{"compound": "W3MoSe8", "space_group": "P-6m2", "system": "+1.2% biaxial strain in the (0001) plane", "method": "GFN1-xTB (tight binding)", "remark": "doubtful: it relaxed to a cell whose proportions differ from the given one's by over 8%; without LO-TO splitting", "top zone-centre optical mode [1/cm]": 304}
{"compound": "Li4CaSb2", "space_group": "#166", "method": "PET-OMat-S+D3(BJ) (machine-learned potential)", "remark": "without LO-TO splitting", "top zone-centre optical mode [1/cm]": 424}
{"compound": "Ge4C", "space_group": "#160", "system": "+1% (0001) biaxial strain", "method": "PET-OMat-S (machine-learned potential)", "remark": "without LO-TO splitting", "top zone-centre optical mode [1/cm]": 599}
{"compound": "LaPdSn", "space_group": "#189", "system": "under uniaxial strain of +4.5% in the [11-20] direction, other dimensions fixed", "method": "CHGNet 0.3.0 (machine-learned potential)", "remark": "without LO-TO splitting", "top zone-centre optical mode [1/cm]": 97}
{"compound": "SnHg2TeSSe", "space_group": "P21", "method": "DFT (PBEsol)", "remark": "without LO-TO splitting", "top zone-centre optical mode [1/cm]": 285}
{"compound": "4H-SiC", "method": "DFT (r2SCAN)", "remark": "without LO-TO splitting", "top zone-centre optical mode [1/cm]": 928, "experiment": "SiC (3-layer polytype, F-43m): highest zone-centre phonon 795 cm⁻¹ (Raman)"}
{"compound": "Na2TlPO4", "space_group": "#44", "method": "MACE-MPA-0 (machine-learned potential)", "remark": "without LO-TO splitting", "top zone-centre optical mode [1/cm]": 955}
{"compound": "GaAl4N2As3", "space_group": "R3m", "system": "+1.5% biaxial strain in the (0001) plane, other dimensions held", "method": "PET-MAD-S 1.6 (machine-learned potential)", "remark": "without LO-TO splitting", "top zone-centre optical mode [1/cm]": 723}
{"compound": "Sn2Si3C4Ge", "space_group": "P3m1", "system": "+1% uniaxial strain along [11-20]", "method": "DFT (r2SCAN)", "remark": "without LO-TO splitting", "top zone-centre optical mode [1/cm]": 816}
{"compound": "Co2GaGe", "space_group": "#225", "system": "+1.5% (001) biaxial strain", "method": "MACE-MPA-0 (machine-learned potential)", "remark": "without LO-TO splitting", "top zone-centre optical mode [1/cm]": 210}
{"compound": "MgAuCu2", "space_group": "I4/mmm", "method": "MACE-MPA-0 (machine-learned potential)", "remark": "without LO-TO splitting", "top zone-centre optical mode [1/cm]": 270}
{"compound": "In3BN3P", "space_group": "#156", "method": "DFT (PBEsol)", "remark": "without LO-TO splitting", "top zone-centre optical mode [1/cm]": 902}